Calculated properties

[r2SCAN] orthorhombic tridymite (SiO2) (space group C2221), +4.5% uniaxial strain along [010]: volume = 15.4 Å³/atom; vs lab value: unstrained SiO2 (C2221): volume = 15.08 Å³/atom (diffraction)
[rev-vdW-DF2] monoclinic ReSTe (space group Pm): volume = 21.5 Å³/atom; vs lab value: ReSTe (F-43m): volume = 21.19 Å³/atom (diffraction)